According to revTPSS, PdNi in R-3m, No. 166 (-0.75% biaxial strain in the (0001) plane) has an average DOS within approximately ±0.2 eV of the Fermi level of 1.320 states/eV per atom, a Fermi-surface average of v_F of 3.157 10⁵ m/s, a spin polarization around the Fermi energy of -73.00 % and a largest single-site spin moment (m_max) of 0.803 μB.
According to PBEsol, CoCu in R-3m, No. 166 (remark: doubtful) has an average DOS within approximately ±0.2 eV of the Fermi level of 0.988 states/eV per atom and a spin polarization around the Fermi energy of -64.95 %.
According to LDA, CoNiSn in P3m1, No. 156 has an average DOS within approximately ±0.2 eV of the Fermi level of 0.921 states/eV per atom and a largest single-site spin moment (m_max) of 0.001 μB.
At the PW91 level, HfCoGa5 in P4/mmm, No. 123 (+1% biaxial strain in the (001) plane) shows an average DOS within approximately ±0.2 eV of the Fermi level of 0.391 states/eV per atom.
According to LDA, zirconium disulfide in P63/mmc, No. 194 (remark: doubtful) has an average DOS within approximately ±0.2 eV of the Fermi level of 0.236 states/eV per atom.
According to PBE, ReSSe in R3m, No. 160 has an average DOS within approximately ±0.2 eV of the Fermi level of 0.688 states/eV per atom and a Fermi-surface average of v_F of 3.529 10⁵ m/s.
At the PBEsol level, Co2HfSi2 in I4/mmm, No. 139 shows an average DOS within approximately ±0.2 eV of the Fermi level of 0.493 states/eV per atom.
At the r2SCAN+rVV10 level, LaInSb in I41md, No. 109 shows an average DOS within approximately ±0.2 eV of the Fermi level of 0.359 states/eV per atom.
According to PBE, MgCo2Sn2S2 in C2/m, No. 12 (-1.5% biaxial strain in the (001) plane) has an average DOS within approximately ±0.2 eV of the Fermi level of 0.483 states/eV per atom, a spin polarization around the Fermi energy of 5.31 %, a largest single-site spin moment (m_max) of 0.400 μB, an E(ε) − E(0) of 3.107 meV/atom and a mean in-plane normal stress in the tension-positive convention of -1.784 GPa.
According to PBEsol, Al in Fm-3m has an average DOS within approximately ±0.2 eV of the Fermi level of 0.390 states/eV per atom, a Fermi-surface average of v_F of 15.02 10⁵ m/s, a direction-averaged Drude plasma frequency of 12.48 eV and a direction-averaged ρλ of 5.002 10⁻¹⁶ Ω m². When Al (Fm-3m) is measured, the plasma energy is 12.5 eV (Drude fit to optical data) and the product of resistivity and mean free path is 7.6 10⁻¹⁶ Ω m² (single crystal, by Fuchs' model, residual resistivity against thickness).
At the revTPSS level, WIrO4 in Cmmm, No. 65 (-1.6% uniaxial strain along [010]) shows an average DOS within approximately ±0.2 eV of the Fermi level of 0.269 states/eV per atom.
At the PW91 level, PtPdSi2 in P21/m, No. 11 shows an average DOS within approximately ±0.2 eV of the Fermi level of 0.237 states/eV per atom.
At the r²SCAN level, PtFe in Pm-3m (remark: not the ground state) shows an average DOS within approximately ±0.2 eV of the Fermi level of 1.106 states/eV per atom, a Fermi-surface average of v_F of 3.711 10⁵ m/s, a spin polarization around the Fermi energy of -72.58 %, an elastic stiffness coefficient c11 of 110.1 GPa, an elastic stiffness coefficient c12 of 248.2 GPa and an elastic stiffness coefficient c44 of -38.56 GPa.
At the PBEsol level, CoIr3 in Pmmm, No. 47 shows an average DOS within approximately ±0.2 eV of the Fermi level of 1.081 states/eV per atom, a spin polarization around the Fermi energy of -4.70 % and a largest single-site spin moment (m_max) of 1.146 μB.
At the revPBE level, Be in P63/mmc shows an average DOS within approximately ±0.2 eV of the Fermi level of 0.060 states/eV per atom.
At the RPBE level, Ag2Bi in R-3m, No. 166 shows an average DOS within approximately ±0.2 eV of the Fermi level of 0.294 states/eV per atom, a Fermi-surface average of v_F of 11.21 10⁵ m/s, a direction-averaged Drude plasma frequency of 7.386 eV, a bare in-plane plasma frequency ω_p,ab of 7.728 eV, an intraband plasma frequency ω_p (E ∥ c) of 6.650 eV and a direction-averaged ρλ of 11.85 10⁻¹⁶ Ω m².
According to PBE, PtCu in Pm-3m, No. 221 has an average DOS within approximately ±0.2 eV of the Fermi level of 1.049 states/eV per atom and a Fermi-surface average of v_F of 3.119 10⁵ m/s.
At the LDA level, WMo2Al in Ama2, No. 40 (+1.2% uniaxial strain along [001]) shows an average DOS within approximately ±0.2 eV of the Fermi level of 0.445 states/eV per atom.
According to WC, Hf2CN in P4/mmm (+3% biaxial strain in the (100) plane) has an average DOS within approximately ±0.2 eV of the Fermi level of 0.241 states/eV per atom and a Fermi-surface average of v_F of 8.504 10⁵ m/s.
At the PBEsol level, YNiGa3 in Cmmm (remark: doubtful) shows an average DOS within approximately ±0.2 eV of the Fermi level of 0.539 states/eV per atom.
At the PBEsol level, lonsdaleite-type tin (-2% biaxial strain in the (11-20) plane) shows an average DOS within approximately ±0.2 eV of the Fermi level of 0.056 states/eV per atom, an E(ε) − E(0) of 7.511 meV/atom and a mean in-plane normal stress in the tension-positive convention of -1.736 GPa.
According to PW91, rutile vanadium dioxide in P42/mnm, No. 136 has an average DOS within approximately ±0.2 eV of the Fermi level of 0.485 states/eV per atom, a spin polarization around the Fermi energy of 90.66 % and a largest single-site spin moment (m_max) of 0.910 μB.
According to PBE, epsilon-tantalum nitride in P-62m, No. 189 has an average DOS within approximately ±0.2 eV of the Fermi level of 0.091 states/eV per atom.
According to LDA, InGa3Te4 in P3m1, No. 156 has an average DOS within approximately ±0.2 eV of the Fermi level of 0.033 states/eV per atom.